PBE run on Zn₆S₅Se (No. 156) finished: mean electron mass = 0.17 electron masses
SCAN run on AuCl, atomically thin sheet, +0.5% biaxial strain in its plane finished: calculated band gap = 2.57 eV
GFN1-xTB (tight binding) run on 3C-SiC, +3% uniaxial strain along [110] (remark: without LO-TO splitting) finished: top optical phonon = 687 cm⁻¹ [experimental value: unstrained SiC (3C (zinc blende), F-43m): highest zone-centre phonon 797.5 cm⁻¹ (292 K, FTIR reflectance)]
LDA run on GeF₂ (No. 19), -4.5% biaxial strain in the (100) plane, other dimensions held (remark: doubtful) finished: mean electron mass = 1.14 electron masses
r2SCAN run on CaMg₂As₂ (No. 164) finished: volume = 23.3 Å³ per atom [experimental value: volume 23.26 Å³/atom (diffraction)]
MACE-MPA-0 (machine-learned potential) run on zinc-blende CdTe (No. 216), at 3 GPa finished: volume = 34.1 Å³ per atom [experimental value: CdTe (F-43m) at ambient pressure: volume 34.01 Å³/atom (diffraction)]
PBE+D3(BJ) run on InAl₂P₂As (No. 156), +3.38% shear strain between [1-100] and [11-20] finished: mean electron mass = 0.37 electron masses
PBEsol run on Y₃ScIn₄B₄N₁₂ (No. 156) finished: elastic constant C33 = 91.58 GPa, elastic constant C44 = 44.57 GPa, Poisson's ratio (Hill average) = 0.263, longitudinal speed of sound in a polycrystal = 5.230 km/s, transverse speed of sound in a polycrystal = 2.965 km/s, elastic Debye temperature = 423.8 K